crystal & measured & functional & volume [Å³ per atom] \\
\hline
pyrite-type GeO$_{2}$ & GeO2 (P42/mnm): volume 9.22 Å³/atom (diffraction) & DFT-r2SCAN & 8.6 \\